DFT results

Calculations on Ru4Co (P-3m1) with PET-OMat-S (machine-learned potential) yield a bulk modulus B0 of 266 GPa.
With MACE-MPA-0 (machine-learned potential), we obtain for MnCoPtNi (Pmmm) a bulk modulus B0 of 198 GPa.
Calculations on GeAl2SnO6 (R3) with MACE-MPA-0 (machine-learned potential) yield a bulk modulus B0 of 146 GPa.
With MACE-MPA-0 (machine-learned potential), we obtain for GaB2P3 (P3m1) a bulk modulus B0 of 110 GPa.
With MACE-MPA-0 (machine-learned potential), we obtain for Pb2ZrSnS6 (Cm) (remark: doubtful: it relaxed to a cell whose proportions differ from the given one's by over 8%) a bulk modulus B0 of 29 GPa.
With RPBE, we obtain for fcc Ca (Fm-3m) a bulk modulus B0 of 23 GPa. Experimentally, it has a bulk modulus of 17.5 GPa (298 K).
With DFT (PBEsol), we obtain for CaMgZn4As4 (P2/m) a bulk modulus B0 of 66 GPa.
Calculations on B2 AlRu (Pm-3m) with PET-OMat-S (machine-learned potential) yield a bulk modulus B0 of 195 GPa. Measurements on it find a bulk modulus of 208 GPa (polycrystal, experimental column of Table 8).
Calculations on Ni2VSi (Pmm2) with PET-OMat-S (machine-learned potential) yield a bulk modulus B0 of 195 GPa.
Calculations on Li3LaPAs (P3m1) with SevenNet-0 (machine-learned potential) yield a bulk modulus B0 of 58 GPa.
With DFT (PBE), we obtain for ScZnInC2 (P-4m2) a bulk modulus B0 of 92 GPa.
Calculations on PdNiGe2 (P2_1/m) with PET-OMat-S (machine-learned potential) yield a bulk modulus B0 of 124 GPa.
Calculations on Cu3Au-type Au3Pd with r2SCAN meta-GGA yield a bulk modulus B0 of 160 GPa.
With MACE-MPA-0 (machine-learned potential), we obtain for BaFe2PSb (I4mm) a bulk modulus B0 of 95 GPa.
Calculations on vacancy-ordered double perovskite Cs2WCl6 with PET-OMAD-S (machine-learned potential) yield a bulk modulus B0 of 12 GPa.
With PET-OMAD-S (machine-learned potential), we obtain for InGaSe2 (P4/mmm) a bulk modulus B0 of 60 GPa.
Calculations on Ca2Sb (I4/mmm) (fixed Ca2Bi cell) with DFT (PBE) yield a bulk modulus B0 of 28 GPa.
With PET-OMat-S (machine-learned potential), we obtain for NbNiCuAl (P4mm) a bulk modulus B0 of 159 GPa.
Calculations on Ni3TlTe3 (P6_3/m) with SevenNet-l3i5 (machine-learned potential) yield a bulk modulus B0 of 33 GPa.
Calculations on GaAl2P2Sb (P3m1) with r2SCAN meta-GGA yield a bulk modulus B0 of 73 GPa.
Calculations on Hf2SeTe3 (Pm) with PET-MAD-S 1.6 (machine-learned potential) yield a bulk modulus B0 of 19 GPa.
With EAM (force field), we obtain for NiCuAl3 (P-3m1) a bulk modulus B0 of 87 GPa.
With r2SCAN+rVV10, we obtain for Sr4Al2TaNbO12 (I4/mmm) a bulk modulus B0 of 188 GPa.
With PET-OMAD-S+D3(BJ) (machine-learned potential), we obtain for SbScSe2Te (R3m) a bulk modulus B0 of 52 GPa.